Computed values

lead indium tantalate [Fm-3m] by DD-RSH-CAM with spin-orbit coupling => theoretical VBM–CBM gap 3.83 eV
double perovskite Ba2NbO6Sc [Fm-3m] by HSE06 => theoretical VBM–CBM gap 4.23 eV
intermetallic Nb6IrAl [Pm-3] by r2SCAN => theoretical VBM–CBM gap 0.00 eV
BC8N [R3m] by r2SCANh => theoretical VBM–CBM gap 4.66 eV
intermetallic LuYFe3Co [P63mc] by r2SCAN => theoretical VBM–CBM gap 0.00 eV
B2C4Ca [C2] by r2SCAN => theoretical VBM–CBM gap 0.08 eV
rubidium palladium boride (RbPd4B2) [Cmmm] by r2SCAN+rVV10 => theoretical VBM–CBM gap 0.00 eV
barium strontium tungsten oxide (Ba2SrWO6) [I4/m] by HSE06 => theoretical VBM–CBM gap 4.40 eV
O8P2Yb3 [R-3m] by r2SCANh => theoretical VBM–CBM gap 1.58 eV
boron oxyfluoride [Pnma] by HSE06 => theoretical VBM–CBM gap 8.88 eV
BaCdSe4Si [Ama2] by HSE06 => theoretical VBM–CBM gap 3.05 eV
rubidium thallium fluoride (RbTl4F5) [I4/m] by G0W0 with spin-orbit coupling => theoretical VBM–CBM gap 4.60 eV
molybdenum cobalt boride (Mo3CoB3) [Cmcm] by r2SCAN+rVV10 => theoretical VBM–CBM gap 0.00 eV
potassium thorium tantalum nitride (KThTa2N5) [P4/mmm] by HSE06 with spin-orbit coupling => theoretical VBM–CBM gap 0.34 eV
AlMnO6Sb2 [P1] by HSE06 => theoretical VBM–CBM gap 2.48 eV
B20 RuGe [P213] by HSE06 => theoretical VBM–CBM gap 0.61 eV [experimental value: band gap = 0.15 eV (B20 cubic, ceramic, electrical resistivity)]